DFT results

According to HSE06, RbAgTl$_{2}$BrCl$_{3}$ (No. 6) (on the lattice of RbKTl2BrCl3) has a computed band gap of 3.62 eV.
At the RPA@r2SCAN level, Si$_{2}$Se$_{3}$S (No. 42) (remark: doubtful: it includes the strain energy of another functional's geometry) shows a ΔH$_{f}$ of 0.21 eV per atom.
At the M06-SX level, Mo$_{2}$WSe$_{6}$ (No. 8) shows a computed smallest direct gap of 1.863 eV.
At the PBEsol level, ScTaO4 (C2/m) (remark: without LO-TO splitting) shows a highest optical phonon frequency at Γ of 860 cm-1.
Experiment gives unstrained AlSb (F-43m) a highest zone-centre phonon of 319 cm⁻¹ (infrared reststrahlen reflectivity). According to r2SCAN, aluminum antimonide (-2.4% biaxial strain in the (001) plane) (remark: without LO-TO splitting) has a highest optical phonon frequency at Γ of 328 cm-1.
According to HSE06, CoBi$_{2}$O$_{6}$ (No. 162) (+2.4% uniaxial strain along [0001]) (remark: doubtful) has a computed band gap of 1.14 eV.
At the HSE06 level, BeCd2Hg3Te6 (P3m1) shows a computed band gap of 0.72 eV.
At the rigid-ion Morse (force field) level, Mg$_{3}$ZnGe$_{2}$O$_{8}$ (No. 166) shows a modulus of rigidity (Hill average) of 86.42 GPa, an E$_{VRH}$ of 222.3 GPa, a stiffness matrix element C11 of 298.4 GPa, a stiffness matrix element C12 of 117.9 GPa, a stiffness matrix element C13 of 102.4 GPa and a stiffness matrix element C33 of 316.8 GPa.
According to PET-OMat-S (machine-learned potential), In$_{2}$AlGaB$_{2}$Sb$_{6}$ (No. 1) has a minimum optical phonon frequency ω$_{min}$ at the Γ point (imaginary modes negative) of 40.28 cm-1.
According to HSE06, Cd$_{5}$ZnS$_{4}$Te$_{2}$ (No. 8) has an average distance from S to its 4 nearest neighbors of 2.562 angstrom.
According to LDA, N$_{2}$S$_{3}$O$_{2}$ (No. 15) has a computed smallest direct gap of 1.540 eV.
In the lab, unstrained BaAl2O4 (P63) shows a band gap of 5.8 eV (approximate). At the DD-RSH-CAM level, barium monoaluminate (No. 40) (-1% biaxial strain in the (001) plane) shows a computed smallest direct gap of 7.794 eV.
According to r2SCAN, Hg$_{5}$S$_{4}$Te (No. 160) has a volume of 27.8 Å3/atom.
According to r2SCAN+rVV10, TaNb$_{6}$Pd (No. 139) has a mean density of states in a window of roughly ±0.2 eV centred on E$_{F}$ of 0.766 states/eV per atom.
At the HSE06 level, KRhS2 (R-3m) shows a computed smallest direct gap of 1.014 eV.
At the PET-OMAD-S (machine-learned potential) level, Ag2Al2Se3Te (C2) shows a ΔH$_{f}$ of -0.49 eV per atom.
According to LDA+SOC, NbPt$_{3}$ (No. 221) (on the lattice of NbRh3) has a computed band gap of 0.00 eV.
At the LDA level, Sc2Au3Zn (P-3m1) shows a volume of 17.1 Å3/atom.
At the r2SCAN level, Zr$_{4}$Mo$_{4}$Al$_{3}$Ga (No. 38) shows a mean density of states in a window of roughly ±0.4 eV centred on E$_{F}$ of 0.503 states/eV per atom, a modulus of rigidity (Hill average) of 51.69 GPa, an E$_{VRH}$ of 139.3 GPa, a ν$_{H}$ of 0.347, a longitudinal acoustic velocity (polycrystalline average) of 5.667 km/s and a polycrystalline transverse sound velocity of 2.742 km/s.
At the PBEsol+D3(BJ) level, Cs$_{2}$AgAs (No. 63) shows a volume of 32.6 Å3/atom.
According to WC, NbRh$_{2}$Sn (No. 139) has a computed band gap of 0.00 eV.
According to PBEsol, SrPdSb (No. 187) has a resistivity–mean free path product in the basal plane of 13.91 10⁻¹⁶ Ω m² and a c-axis resistivity scaling figure of merit (ρ$_{0λ}$) of 21.15 10⁻¹⁶ Ω m².
At the r2SCAN+rVV10 level, Ni$_{2}$VPO$_{7}$ (No. 8) shows a ΔH$_{f}$ of -2.05 eV per atom.
According to HSE06, Rb$_{2}$NaInI$_{4}$ (No. 10) has a computed smallest direct gap of 3.597 eV.
At the PBEsol level, Mg$_{5}$HgO$_{6}$ (No. 10) shows a polycrystalline transverse sound velocity of 3.747 km/s and an elastic Debye temperature θ$_{D}$ of 571.7 K.
At the LDA level, InRu2Al3 (P4/mmm) shows a volume of 14.8 Å3/atom.
At the PBEsol level, Ca$_{2}$MgPd$_{2}$ (No. 12) shows a volume of 22.0 Å3/atom.
According to SevenNet-0 (machine-learned potential), NaRb2TlBr6 (R-3) (remark: doubtful: the cell is unstable against strain in DFT) has a modulus of rigidity (Hill average) of 5.61 GPa, an E$_{VRH}$ of 14.87 GPa, a stiffness matrix element C11 of 24.96 GPa, a stiffness matrix element C12 of 13.89 GPa, a stiffness matrix element C13 of 9.49 GPa and a stiffness matrix element C33 of 16.58 GPa.
According to HISS, TiNbSi$_{2}$As$_{2}$ (No. 99) has a computed band gap of 0.00 eV.
At the PBEsol level, BaCa (No. 194) shows a ΔH$_{f}$ of 0.04 eV per atom.
At the vdW-DF2 level, AgSbO$_{2}$ (No. 15) (remark: without LO-TO splitting) shows a highest optical phonon frequency at Γ of 586 cm-1.
At the SevenNet-l3i5 (machine-learned potential) level, In$_{4}$NP$_{2}$Sb (No. 115) shows a ΔH$_{f}$ of -0.01 eV per atom.